DFT results

Task: estimate the GW (G0W0@LDA) result for trigonal BInN₂ (space group P3m1, no. 156) (P = 6 GPa).
Answer: calculated smallest direct gap 1.608 eV

Q: What does DFT-PBE give for 4H-SZn?
A: The calculated smallest direct gap is 2.041 eV.
In the lab, it shows a band gap of 3.85 eV (4H).

Task: estimate the HSE06@PBE result for trigonal As₂CdO₆ (space group P3̄1m, no. 162) (+1.5% (0001) biaxial strain, out-of-plane dimension fixed).
Answer: calculated smallest direct gap 3.851 eV

Q: What does GLLB-SC give for full-Heusler AlFe₂Nb?
A: The calculated smallest direct gap is 0.675 eV.

Q: What does LDA+SOC give for tetragonal ordered Sn₀.₅Ge₀.₅O (space group P4/nmm, no. 129)?
A: The calculated smallest direct gap is 1.905 eV.

Q: What does DFT-PBEsol give for cubic perovskite CaSnO3 (space group Pm-3m)?
A: The calculated smallest direct gap is 2.732 eV.

Task: estimate the DFT-PBE result for sodalite-type Al₆Ca₄O₁₃.
Answer: calculated smallest direct gap 3.967 eV

Q: What does DFT-PBEsol give for tetragonal Br₅KPb₂ (space group I4/mcm, no. 140)?
A: The calculated smallest direct gap is 2.959 eV.
In the lab, Br5KPb2 (monoclinic, P21/c) shows an optical gap of 3.46 eV (optical absorption edge).

Q: What does B3PW91 give for 3C-CSi (P = 4 GPa)?
A: The calculated smallest direct gap is 6.216 eV.
Experimentally, CSi (cubic, F-43m) at ambient pressure has a smallest direct gap of 6.0 eV (300 K).

Task: estimate the DFT-PBE result for rhombohedral ordered Cs₀.₅Na₀.₅Cl (space group R3̄m, no. 166) (under biaxial strain of +3% in the (0001) plane).
Answer: calculated smallest direct gap 4.496 eV

Q: What does HSE06@PBE give for monoclinic ordered WSe₁.₂₅Te₀.₇₅ (space group Cm, no. 8)?
A: The calculated smallest direct gap is 1.424 eV.

Task: estimate the HSE06+D3(BJ) result for trigonal AsGaIn₂P₂ (space group P3m1, no. 156).
Answer: calculated smallest direct gap 0.809 eV